Measurements on Mg2SiO4 (Pnma) find a linear thermal expansion coefficient of 6 10⁻⁶/K (along c, 298 K, powder XRD). When Mg2SiO4 (dimagnesium silicate) (Pnma) is calculated with a learned potential, quasi-harmonic to first order, on a structure that the potential relaxed and DFT didn't, the αc (300 K, MLIP) is 6.3 ppm/K.
When Cu3SiS4 (I-42m) is calculated with a learned potential, quasi-harmonic to first order, on a structure that the potential relaxed and DFT didn't, the αc (300 K, MLIP) is 8.1 ppm/K.
We ran a learned potential, quasi-harmonic to first order, on a structure that the potential relaxed and DFT didn't on ordered Hf0.2Zr0.8C (I4/m) and found that its αc (300 K, MLIP) is 5.3 ppm/K.
We ran a learned potential, quasi-harmonic to first order, on a structure that the potential relaxed and DFT didn't on FeCo4Ga (P3m1) and found that its αc (300 K, MLIP) is 10.6 ppm/K.
When orthorhombic CrVO4 (Cmcm) is calculated with a learned potential, quasi-harmonic to first order, on a structure that the potential relaxed and DFT didn't, the αc (300 K, MLIP) is 5.8 ppm/K.